PET-OMat-S (machine-learned potential) predicts that ZrPdP (P-62m, No. 189) has a c44 of 86.40 GPa, a ν_VRH of 0.311, a polycrystalline longitudinal sound velocity of 5.566 km/s, a speed of sound (shear waves, polycrystal) of 2.916 km/s and a θ_D from the mean sound velocity of 384.2 K. r²SCAN predicts that Ca2AgAlS4 (I-42m) has an ε_s of 7. PET-MAD-S 1.6 (machine-learned potential) gives CsScSeTe (R3m, No. 160) a mean atomic volume of 33 Å³/atom. r²SCAN gives YScS2 (P4/mmm, No. 123) a mean atomic volume of 20 Å³/atom. GGA-PBEsol gives δ′-niobium mononitride (P6_3/mmc, No. 194) ((11-20) biaxial strain, ε = +1%) a near-Fermi-level density of states (DOS, window half-width ≈ 0.2 eV) of 0.206 states/eV per atom, an average electron speed at the Fermi level of 4.515 10⁵ m/s, an E_strained − E_unstrained of 4.438 meV per atom and a mean biaxial stress (tension positive) of 6.706 GPa. r2SCAN+D3(BJ) gives tetragonal CHN (I4mm, No. 107) (remark: doubtful: two programs disagree under rVV10) a mean atomic volume of 13 Å³/atom. r2SCAN+D3(BJ) gives Se2Br (C2/m) (remark: without LO-TO splitting) a highest-frequency Γ mode without LO–TO splitting of 259 1/cm. LDA predicts that MnAu2Ga (Fm-3m, No. 225) (uniaxially strained by +2.4% along [110]) has a net magnetization of 1.0 μB/atom. r²SCAN gives columbite titania ((001) biaxial strain, ε = -1%) a lattice parameter a of 4.500 Å, a lattice constant b of 5.458 Å, a lattice parameter c of 4.935 Å, a ρ_calc of 4.376 g/cm³, an average distance from each atom to its closest neighbor of 1.867 Å and a shortest Ti–X distance (X in the first shell) of 1.867 Å. Measurements on TiO2 (Pbcn) find a = 4.531, b = 5.501, c = 4.906 Å (powder, on the paper's own axes). Measurements on unstrained TiO2 (α-PbO2 type, Pbcn) find a density of 4350 kg/m³ (theoretical density from unit cell). WC predicts that Mn2Mo (I4/mmm) (remark: doubtful) has a net magnetization of 1.4 μB/atom. PET-MAD-S 1.6+D3(BJ) (machine-learned potential) predicts that AuScTe2 (I-42d, No. 122) has an E_f of -0.7 eV atom⁻¹. r²SCAN predicts that Ga2N (I4_1/amd, No. 141) has a ρ_calc of 6.625 g/cm³, an average distance from each atom to its closest neighbor of 1.991 Å, a lattice parameter a of 4.579 Å, a lattice parameter c of 7.339 Å and a ⟨d⟩ from the Ga site to its 3 NNs of 2.194 Å. r²SCAN gives Mg4ZnS3Se2 (R3m, No. 160) a directional harmonic mean hole mass ⟨1/m_h*⟩⁻¹ of 0.485 m0. r2SCAN+D3(BJ) gives B2NP (P-4m2) a mean atomic volume of 9 Å³/atom. HSE gives Sc3Co6In2Ga (C2/m, No. 12) an E_f of 0.0 eV atom⁻¹. HSE predicts that BaMgAl3 (I-4m2, No. 119) (uniaxially strained by +2% along [100]) (remark: without LO-TO splitting) has a highest-frequency Γ mode without LO–TO splitting of 317 1/cm. SCAN+rVV10 gives lithium aluminum ditelluride (P-3m1, No. 164) an electron effective mass m* of 0.28 m0. EAM (force field) predicts that Ta3Mo5 (P-4m2, No. 115) has a mean atomic volume of 16 Å³/atom. MS1 predicts that Sn3C5 (P-43m, No. 215) has a mean atomic volume of 13 Å³/atom. r²SCAN gives BeZn4SeTe4 (Imm2, No. 44) (+1.5% biaxial strain parallel to (001), zero out-of-plane strain) an ε_s of 11. SevenNet-0+D3(BJ) (machine-learned potential) gives TiSnPtS6 (R3, No. 146) ((0001) biaxial strain, ε = +2.4%) (remark: doubtful: it relaxed to a cell whose proportions differ from the given one's by over 8%) an E_strained − E_unstrained of 7.663 meV per atom and a mean biaxial stress (tension positive) of 2.660 GPa. r2SCAN+D3(BJ)+SOC predicts that CuInCl4 (I-4, No. 82) (remark: doubtful) has a directional harmonic mean hole mass ⟨1/m_h*⟩⁻¹ of 7.091 m0. r2SCAN+SOC gives In3AsSb2 (P6_3mc, No. 186) a calculated electronic band gap of 0.0 eV. HSE gives Cs2HgPbCl6 (Fm-3m) a calculated electronic band gap of 2.2 eV. r²SCAN gives FeIr7 (Fm-3m) (at 15 GPa) (remark: not the ground state; without LO-TO splitting) a highest-frequency Γ mode without LO–TO splitting of 235 1/cm. GGA-PBEsol predicts that KLi6BiO6 (R-3m, No. 166) (remark: without LO-TO splitting) has a highest-frequency Γ mode without LO–TO splitting of 577 1/cm. vdW-DF-cx gives NbPd (P4/mmm) a near-Fermi-level density of states (DOS, window half-width ≈ 0.4 eV) of 0.774 states/eV per atom. SOGGA gives magnesium orthostannate (Pbam, No. 55) an ε_s of 11. Experiment gives Mg2SnO4 (alloy, Fd-3m) a static permittivity of 7.6 (microwave cavity). HSE gives Mg5SSe4 (Immm, No. 71) (uniaxially strained by +3.6% along [010]) a calculated electronic band gap of 2.6 eV. r²SCAN gives Pd2Fe7 (P-31m, No. 162) (at the lattice parameters of Co2Fe7) (remark: doubtful: the cells may be in different spin or electronic states, so their differences needn't come from the stated change; without LO-TO splitting) a highest-frequency Γ mode without LO–TO splitting of 444 1/cm. BLYP gives InAl2NAs2 (Imm2) (-0.75% biaxial strain in the (100) plane) an E_strained − E_unstrained of 1.160 meV per atom and a mean biaxial stress (tension positive) of -1.207 GPa. r²SCAN gives Mo3N (R-3c) (on the lattice of Ti3N) a near-Fermi-level density of states (DOS, window half-width ≈ 0.2 eV) of 0.702 states/eV per atom.